{"compound": "Au3CdLi", "space_group": "C2/c, no. 15", "method": "r2SCAN meta-GGA", "formation energy per atom [eV atom⁻¹]": -0.34}
{"compound": "As2Se5", "space_group": "Fdd2, no. 43", "method": "r2SCAN+rVV10", "formation energy per atom [eV atom⁻¹]": -0.04}
{"compound": "L11 CuNi", "space_group": "R-3m, no. 166", "method": "DFT (PBEsol)", "formation energy per atom [eV atom⁻¹]": 0.01}
{"compound": "Cu3Sb", "space_group": "Fm-3m", "method": "r2SCAN meta-GGA", "formation energy per atom [eV atom⁻¹]": 0.21, "experimental value": "Cu3Sb (phase not stated): formation enthalpy = -0.0271 eV/atom (298 K)"}
{"compound": "O7Si2Sr2Zn", "space_group": "P-421m, no. 113", "method": "r2SCAN0", "formation energy per atom [eV atom⁻¹]": -3.08}
{"compound": "C3Hf2Ta2", "space_group": "C2/m, no. 12", "method": "r2SCAN meta-GGA", "formation energy per atom [eV atom⁻¹]": -0.88}
{"compound": "K3O31Ta12", "space_group": "Pm, no. 6", "method": "r2SCAN meta-GGA", "formation energy per atom [eV atom⁻¹]": -2.97}
{"compound": "Ac5Sn4", "space_group": "Cmce", "method": "r2SCAN meta-GGA", "formation energy per atom [eV atom⁻¹]": -0.87}
{"compound": "Br2SeSn2", "space_group": "R-3m, no. 166", "method": "r2SCAN+rVV10", "formation energy per atom [eV atom⁻¹]": -0.64}
{"compound": "AgF4La", "space_group": "P-6, no. 174", "method": "HSEsol", "formation energy per atom [eV atom⁻¹]": -3.26}
{"compound": "BPd3", "space_group": "C2/m, no. 12", "method": "r2SCAN meta-GGA", "formation energy per atom [eV atom⁻¹]": -0.24}
{"compound": "Ca3O6U", "space_group": "R-3, no. 148", "method": "HSE06 hybrid DFT", "formation energy per atom [eV atom⁻¹]": -3.30, "experimental value": "Ca3O6U (phase not stated): formation enthalpy = -3305.4 kJ/mol, or -3.4258 eV/atom (298.15 K, solution calorimetry)"}
{"compound": "CuGaMg2Se4", "space_group": "I-4, no. 82", "method": "r2SCAN meta-GGA", "formation energy per atom [eV atom⁻¹]": -1.00}
{"compound": "Y2Cu2Sn", "space_group": "Cmmm", "method": "r2SCAN meta-GGA", "formation energy per atom [eV atom⁻¹]": -0.51}
{"compound": "AuBiTl3", "space_group": "P42/mnm, no. 136", "method": "r2SCAN meta-GGA", "formation energy per atom [eV atom⁻¹]": -0.03}
{"compound": "ReOs3", "space_group": "Pm-3m", "method": "r2SCAN meta-GGA", "formation energy per atom [eV atom⁻¹]": 0.08}
{"compound": "Na3Sb", "space_group": "P63/mmc, no. 194", "method": "HSE06+D3", "formation energy per atom [eV atom⁻¹]": -0.54, "experimental value": "formation enthalpy = -219.5 kJ/mol (298 K)"}
{"compound": "Zn2TiO4", "space_group": "P4322", "method": "r2SCAN meta-GGA", "formation energy per atom [eV atom⁻¹]": -2.36, "experimental value": "formation enthalpy = -1649.8 kJ/mol (tetragonal, 298 K)"}
{"compound": "Mn3Al2Ge", "space_group": "C2/m", "system": "no spin", "method": "r2SCAN meta-GGA", "formation energy per atom [eV atom⁻¹]": 0.17}
{"compound": "MoN2Zr", "space_group": "P63/mmc, no. 194", "method": "r2SCAN meta-GGA", "formation energy per atom [eV atom⁻¹]": -0.94}
{"compound": "NaSnN", "space_group": "P63mc", "method": "HSE06+D3", "formation energy per atom [eV atom⁻¹]": -0.19}
{"compound": "AlRu2Sc", "space_group": "Fm-3m, no. 225", "method": "r2SCAN meta-GGA", "formation energy per atom [eV atom⁻¹]": -0.60}
{"compound": "cooperite (PtS)", "method": "r2SCAN meta-GGA", "formation energy per atom [eV atom⁻¹]": -0.55, "experimental value": "formation enthalpy = -19.86 kcal/mol (298 K)"}
{"compound": "Cs2GeTe4", "space_group": "Pnma, no. 62", "method": "r2SCAN meta-GGA", "formation energy per atom [eV atom⁻¹]": -0.72}
{"compound": "GePr5Si2", "space_group": "I4/mcm, no. 140", "method": "r2SCAN meta-GGA", "formation energy per atom [eV atom⁻¹]": -0.71}
{"compound": "Tl2BiSbTe4", "space_group": "P2/m", "method": "r2SCAN+rVV10", "formation energy per atom [eV atom⁻¹]": -0.29}
{"compound": "AsMnNi2", "space_group": "Fm-3m, no. 225", "method": "r2SCAN meta-GGA", "formation energy per atom [eV atom⁻¹]": -0.18}
{"compound": "AsNiSc2", "space_group": "Amm2, no. 38", "method": "r2SCAN meta-GGA", "formation energy per atom [eV atom⁻¹]": -0.99}
{"compound": "betaII-FeLi2O4Si", "method": "r2SCAN meta-GGA", "formation energy per atom [eV atom⁻¹]": -2.37}
{"compound": "SSc2Zn", "space_group": "Cmcm, no. 63", "method": "r2SCAN meta-GGA", "formation energy per atom [eV atom⁻¹]": -1.24}
{"compound": "AlLiO2", "space_group": "P41212, no. 92", "method": "r2SCAN meta-GGA", "formation energy per atom [eV atom⁻¹]": -2.96, "experimental value": "formation enthalpy = -1190 kJ/mol (298 K, Kubaschewski's thermochemical tables)"}
{"compound": "K2MoO4", "space_group": "C2/m, no. 12", "method": "HSE06 hybrid DFT", "formation energy per atom [eV atom⁻¹]": -2.12, "experimental value": "formation enthalpy = -1498 kJ/mol (298.15 K)"}